Simulation summary

With DFT (PBEsol), we obtain for the scandium niobium vanadium phosphide ScNbV2P2 (I4mm) a bulk modulus of 184 GPa.
With DFT (PBEsol), we obtain for the cesium sodium zinc sulfide CsNaZnS2 (I-4m2) a bulk modulus of 28 GPa.
Calculations on the Ba-La-Ir compound BaLaIr (P3m1) with hybrid DFT (HSE06) yield a bulk modulus of 21 GPa.
With PET-OMAD-S+D3(BJ) (machine-learned potential), we obtain for In5GaP4As2 (P1) a bulk modulus of 68 GPa.
Calculations on the Nb-Ir-Cu-Al compound NbIrCuAl (F-43m) with hybrid DFT (HSE06) yield a bulk modulus of 216 GPa.
Calculations on the titanium platinum silicide TiPtSi (F-43m) with DFT (r2SCAN) yield a bulk modulus of 180 GPa.
With BEEF-vdW, we obtain for Al4AsSb3 (P3m1) a bulk modulus of 51 GPa.
With DFT (PBEsol), we obtain for marcasite ferrous disulfide (Pnnm) a bulk modulus of 174 GPa. Experiment gives FeS2 (Pnnm) a bulk modulus of 146.5 GPa (powder, high-pressure X-ray diffraction).
With DFT (PBEsol), we obtain for ordered InTe0.5S0.5 (Pmn21) a bulk modulus of 29 GPa.
Calculations on AgMgAsO4 (Cmcm) with MACE-MPA-0+D3(BJ) (machine-learned potential) yield a bulk modulus of 106 GPa.
With hybrid DFT (HSE06), we obtain for the lanthanum aluminum tantalum oxide LaAlTa2O8 (Imm2) a bulk modulus of 158 GPa.
Calculations on the zirconium platinum arsenide ZrPt5As (P4/mmm) with DFT (PBEsol) yield a bulk modulus of 213 GPa.
With SevenNet-0+D3(BJ) (machine-learned potential), we obtain for Sr2CaMoO6 (C2/m) a bulk modulus of 113 GPa.
With PET-MAD-S 1.6 (machine-learned potential), we obtain for the molybdenum zinc indium carbide Mo4ZnInC2 (P-6m2) a bulk modulus of 170 GPa.
Calculations on the Ta-Rh compound Ta3Rh (Pm-3n) with DFT (r2SCAN) yield a bulk modulus of 238 GPa.
Calculations on the molybdenum gallium carbide Mo2Ga2C (P63/mmc) with DFT (PBEsol) yield a bulk modulus of 169 GPa. In the lab, it shows a bulk modulus of 139 GPa (synchrotron X-ray diffraction in a diamond anvil cell).
Calculations on AuCa2O2Br (R-3m) with PET-MAD-S 1.6 (machine-learned potential) yield a bulk modulus of 62 GPa.
Calculations on the Pd-Au-In compound PdAuIn (Imma) with PET-OMat-S (machine-learned potential) yield a bulk modulus of 90 GPa.
Calculations on the V-Os compound V2Os3 (I4/mmm) with PET-OMat-S (machine-learned potential) yield a bulk modulus of 278 GPa.
With DFT (PBEsol), we obtain for the lithium yttrium telluride LiYTe2 (P3m1) a bulk modulus of 31 GPa.
With DFT (PBEsol), we obtain for the scandium palladium phosphide ScPdP (F-43m) a bulk modulus of 131 GPa.
With DFT (PBEsol), we obtain for KCsSbF6 (P3m1) a bulk modulus of 21 GPa.
Calculations on the hafnium zirconium phosphide Hf2Zr2P (P-3m1) with SevenNet-l3i5 (machine-learned potential) yield a bulk modulus of 109 GPa.
Calculations on the hafnium molybdenum sulfide HfMoS4 (Pm) with HSE06+D3(BJ) yield a bulk modulus of 58 GPa.